Computed values

According to BEEF-vdW, PbGeF8 (space group Cmmm) (compare: mixture) (remark: relaxed again to an a axis 9% longer than its try's) has a formation energy in BEEF-vdW of -2.151 eV per atom, a spread of the formation energy over BEEF-vdW's ensemble of 0.192 eV per atom, a spread of the energy above the mixture of its competing phases of 29 meV per atom and a share of the ensemble in which it lies below the mixture of its competing phases of 59 %.
At the r2SCAN level, Sc2Tc3Si (space group P63/mmc) shows a net magnetic moment of 0.00 μB/atom.
According to r2SCAN+rVV10, sodium copper telluride (NaCuTe) (space group Pnma) has a formation energy of -0.56 eV/atom.
According to r2SCAN, Hf6GeAs2 (space group P-62m) has a volume of 19.2 Å³/atom.
According to r2SCAN+U, sarcopside-type Ni3(PO4)2 (space group P21/c) (remark: the magnetic order is undecided) has a net magnetic moment of 0.15 μB/atom.
Measurements on Li2CuO2 (Immm) find a saturation moment per atom of 0.198 μB (single crystal, in a saturating field, 1.45 K, pulsed-field magnetization to 60 T). At the r2SCAN level, lithium copper oxide (Li2CuO2) (space group Immm) shows a net magnetic moment of 0.00 μB/atom.
At the PBE level, Cs2NiAs2 (space group Cmcm) shows a computed least direct gap of 0.50 eV.
At the r2SCAN+U level, nickel hafnium fluoride (NiHfF6) (space group R-3) shows a bulk modulus of 15 GPa.
At the r2SCAN level, sodium tungsten oxide (Na2W5O16) (space group Fmm2) shows a density of 6.89 g/cm³, an energy above competing phases of 46 meV/atom and a cohesive energy of 6.09 eV/atom.
According to HSEsol, cesium thallium gold bromide (CsTlAu2Br6) (space group I-4m2) has a net magnetic moment of 0.00 μB/atom.
According to PBE, hafnium boride (HfB) (space group Pbam) has a shear modulus of 129 GPa and a Young's modulus of 313 GPa.
According to r2SCAN+U, manganese fluoride (Mn3F8) (space group C2/m) has a net magnetic moment of 0.00 μB/atom.
At the r2SCANh level, Be2GeSiN4 (space group I-42m) shows a net magnetic moment of 0.00 μB/atom.
According to rev-vdW-DF2, Cu3Ra2O4Br2 (space group I4/mmm) has a formation energy of -1.48 eV/atom.
At the PBE level, sodium carbide (NaC6) (space group P6_3/mmc) (compare: mixture) shows a band gap in PBE of 0.00 eV.
According to r2SCAN, potassium palladium chromium fluoride (KPdCrF6) (space group R3) has a formation energy of -2.54 eV/atom.
At the r2SCAN+U level, cesium cobalt fluoride (CsCo2F7) (space group P4/mmm) shows a density of 4.17 g/cm³ and an energy above competing phases of 19 meV/atom.
According to r2SCAN+U, strontium manganese oxide (SrMnO4) (space group P2_1/c) has a volume of 14.2 Å³/atom.
At the r2SCAN+U level, WCr3O5N (space group P1) shows a volume of 10.3 Å³/atom.
According to r2SCAN+U, strontium iron oxide (SrFe3O5) (space group Cmcm) has a net magnetic moment of 0.00 μB/atom.
At the PBEsol+DMFT at 600 K, paramagnetic level, BaCo4SnO7 (space group I-4) (double counting: following, kelvin: 600) shows a paramagnet's gap by DMFT of 2.1 eV, a paramagnet's largest lasting local moment along one axis by DMFT of 2.8 μB and a largest instantaneous local moment along one axis by DMFT of 2.85 μB.
According to r2SCAN, UPtAs (space group P63/mmc) has an energy above competing phases of -12 meV/atom.
At the PBE level, MnFePt2 (space group P4/mmm) shows a density of 14.55 g/cm³, an energy above competing phases of 13 meV/atom, a cohesive energy of 5.31 eV/atom and a states at Fermi level of 0.55 per eV per atom.
In experiments on LiFe2F6 (P42nm), the volume is 11.34 Å³/atom (diffraction). At the r2SCAN+U level, LiFe2F6 (space group C2/m) shows a volume of 11.4 Å³/atom.
According to r2SCAN, Pd3Ba2O4Br2 (space group I4/mmm) has a density of 5.58 g/cm³, an energy above competing phases of 137 meV/atom, a cohesive energy of 4.21 eV/atom and a states at Fermi level of 0.35 per eV per atom.
According to r2SCAN, FeMoO4 (space group P2/c) has a largest atomic moment of 3.69 μB, a magnetisation of 0.65 T, a size of the spin polarisation at Fermi level of 100 % and a lead of parallel spins over the best other order of 74 meV per magnetic atom.
At the r2SCAN level, BeK5O3I (space group Ima2) shows a volume of 25.4 Å³/atom.
At the r2SCAN level, K3CuO2 (space group P42/mnm) shows a volume of 20.9 Å³/atom.
According to r2SCAN+U, MnNiTeO6 (space group P4_2nm) has a largest atomic moment of 2.75 μB, a magnetisation of 0.63 T and a lead of parallel spins over the best other order of 11.5 meV per magnetic atom.
At the r2SCAN level, cesium tantalum sulfide (CsTaS3) (space group P6_3mc) shows a density of 4.74 g/cm³ and a cohesive energy of 4.86 eV/atom.
At the r2SCAN level, lithium iridium germanide (LiIrGe) (space group Pnma) shows a volume of 15.8 Å³/atom.
At the r2SCAN+U level, sodium cadmium oxide (Na2Cd2O3) (space group Imma) shows a formation energy of -1.35 eV/atom.